{"formula": "fcc tantalum metal", "xc": "DFT (PBE)", "cell volume per atom [Å^3/atom]": 18.9, "lab value": "Ta (P-421m): volume 18.44 Å³/atom (295 K, diffraction)"}
{"formula": "Al₂Ga₄P₅Sb", "sg": "Pm, #6", "xc": "PET-MAD-S 1.6 (machine-learned potential)", "remark": "without LO-TO splitting", "highest-frequency Γ mode without LO–TO splitting [1/cm]": 443}
{"formula": "WPt6Al6", "sg": "Cm", "xc": "PET-OMat-S (machine-learned potential)", "lowest optical-branch frequency at the BZ center (negative for an imaginary mode) [1/cm]": 65.26}
{"formula": "HgCdSSe", "sg": "P3m1, #156", "xc": "DFT (PBEsol)", "heat of formation [eV atom⁻¹]": -0.37}